Computed values

Formula; Space group; System; Theory; Remark; Result; expt.
CdSnP2; P3m1; (11-20) surface, 4.2 Å film; PBEsol; -; surface formation energy 0.4 J m⁻²; -
Hf3SnSe2S6; C2/m; -; r2SCAN+D3(BJ); -; ΔH_mix relative to Sn2SeS3 (P-3m1) and Hf2SeS3 (P-3m1) 41.24 meV per atom; -
hafnium titanium selenide (HfTi4Se10); P-3m1; -; LDA; -; average DOS within approximately ±0.4 eV of the Fermi level 0.318 states/eV per atom; -
Ti4SnGeO12; C222; -; r2SCAN; doubtful: it includes the strain energy of another functional's geometry; ΔHf -2.7 eV/atom; -
rutile VO2; P42/mnm; (001) surface, 7.0 Å film; PBEsol; -; surface formation energy 1.4 J m⁻²; -
scandium silver germanide (ScAgGe); P-62m; -; PBE; -; average DOS within approximately ±0.4 eV of the Fermi level 0.246 states/eV per atom; -
2H-AuAlO2(10-10) surface; -; 12.7 Å thick; HSE06@PBE; -; theoretical electronic band gap 1.2 eV; -
α-GeSe; Pnma; sheet, 1 layer; rSCAN; -; ionisation energy 4.7 eV; GeSe (orthorhombic (GeS-type, Pnma)): ionisation energy = 5.47 eV (photoemission)
magnesium iron oxide (MgFe2O3); -; (001)-oriented slab, t ≈ 13 Å, outermost Fe atoms replaced with Ni; PBE+D2; doubtful; "average DOS within approximately ±0.2 eV of the Fermi level 0.427 states/eV per atom; spin polarisation of the electronic states near the Fermi level -4.84 %; highest spin moment of any atom 3.365 μB"; -
Cd2SSe(010) surface; Pmc21; 7.3 Å thick; PBEsol; -; ionisation energy 5.7 eV; -
zirconium titanium silicide (ZrTi3Si8); Cm; neutral Zr(Ti) (site 1 of 2), 24-atom supercell, referenced to the pure elements; PBE; doubtful: it includes the strain energy of another functional's geometry; defect formation energy 0.1 eV; -
cobalt nickel silicide (CoNiSi4); R-3m; Ge(Si) (10-fold site), 1/16 substitution; r2SCAN; -; average DOS within approximately ±0.4 eV of the Fermi level 0.176 states/eV per atom; -